* Ti6Ga2As in P-62m: r²SCAN worst-axis resistivity scaling figure of merit ρ_0 × λ 39.1 ×10⁻¹⁶ Ω m²
* wurtzite BeO in P6_3mc: r²SCAN electron band mass 0.60 mₑ
* Na3MnRh2Se6 in C2/m: r²SCAN saturation magnetization 0.19 T, spin polarization ratio at the Fermi level 100 %
* SrBeUN3 in P2_1/m: r2SCAN shifted to the HSE06 gap long-wavelength index of refraction 2.37, high-frequency dielectric constant 5.60, real part of the complex refractive index at 589 nm 2.48, optical birefringence (λ → ∞) 0.263, optical anisotropy Δn (589 nm) 0.302, Abbe value 13
* Cs2CdTe2 in Ibam: r2SCAN+rVV10 formation energy per atom -1.09 eV/atom
* Bi6MgNb3O18 in P1: r²SCAN stiffness matrix element C44 38.8 GPa, stiffness matrix element C55 58.6 GPa, stiffness matrix element C66 58.5 GPa, stiffness matrix element C14 -2.3 GPa, stiffness matrix element C15 1.6 GPa, stiffness matrix element C16 -0.2 GPa
* M-type LuTaO4: r²SCAN occupation n_5d per Lu atom 1.1, occupied Lu 5d band center relative to the valence band maximum -3.06 eV, occupation n_4f per Lu atom 14, occupied Lu 4f band center relative to the valence band maximum -1.59 eV, occupation n_5d per Ta atom 2.4, occupied Ta 5d band center relative to the valence band maximum -3.60 eV
* Ti3Cu4In in P4/mmm: r²SCAN worst-axis resistivity scaling figure of merit ρ_0 × λ 21.9 ×10⁻¹⁶ Ω m², charge-current spin polarization P_j -29 %
* La2CuS4 in P2_1/m: r²SCAN ε″ (interband, 0.5 eV) 0.00, ε″ (interband, 0.75 eV) 0.01, ε″ (interband, 1 eV) 0.18, ε″ (interband, 1.25 eV) 0.69, ε″ (interband, 1.5 eV) 1.0, ε″ (interband, 2 eV) 1.5
* BaRhZnIn2 in P4/mmm: r²SCAN unscreened plasma frequency 3.24 eV, root mean square (RMS) electron velocity on the Fermi surface 3.95 ×10⁵ m/s, figure of merit ρ_0λ 20.7 ×10⁻¹⁶ Ω m², plasma frequency along the direction where it is lowest 3.22 eV, highest plasma frequency ω_p in any direction 3.27 eV, resistivity–mean free path product along the best axis 20.6 ×10⁻¹⁶ Ω m²
* Sr2AgSn3 in Pmm2: r²SCAN minimum Ag–Sn interatomic distance 2.67 angstrom, minimum Sn–Sn interatomic distance 2.80 angstrom, minimum Sr–Sn interatomic distance 3.51 angstrom, minimum Sr–Ag interatomic distance 3.52 angstrom
* SrLa4Y3Se8 in R-3m: r2SCAN+rVV10 bulk modulus 75 GPa
* Na2YPaSe4 in P2/m: r2SCAN+rVV10 formation energy per atom -1.73 eV/atom
* TlRu(SO4)2 in R-3: r²SCAN net magnetic moment μ 0.00 Bohr magnetons per atom
* YbMnIrGe2 in I-4m2: r²SCAN formation energy per atom -0.68 eV/atom
* Ni3P in Pnma: r²SCAN V/N 10.8 Å³/atom [lab value: Ni3P (I-4): volume = 10.98 Å³/atom (diffraction)]